Simulation summary

rock-salt baria (#225), ε_[001] = +1.6%, uniaxial by DFT-PBEsol (remark: without LO-TO splitting) -> highest phonon wavenumber at q = 0 (without LO–TO splitting) 97 cm-1; vs expt.: unstrained BaO (Fm-3m): highest zone-centre phonon 146 cm⁻¹ (infrared TO mode)
Tl2PdCl3Br (#38), ε_[001] = +0.8%, uniaxial by DSH+SOC -> computed direct band gap 3.862 eV
KZn2AlS4 (#121) by DFT-HSE06 -> computed bandgap 2.88 eV
IrAu3 (#221), lattice parameters set to IrPd3 values by DFT-r2SCAN -> average nearest-neighbor distance ⟨d_NN⟩ 2.746 angstrom, mean distance between the gold site and the 12 closest atoms 2.746 angstrom
MgLaPt2P2 (P-3m1) by PET-OMat-S (machine-learned potential) -> atomic volume 19.0 A^3/atom
LaZrPO6 (#149) by DFT (LDA) -> atomic volume 12.4 A^3/atom
Rb5CuSbAs (#160) by DFT-HSE06 -> computed bandgap 1.14 eV
NaAlS2 (#160) by PET-MAD-S 1.6 (machine-learned potential) -> bulk modulus K 62 GPa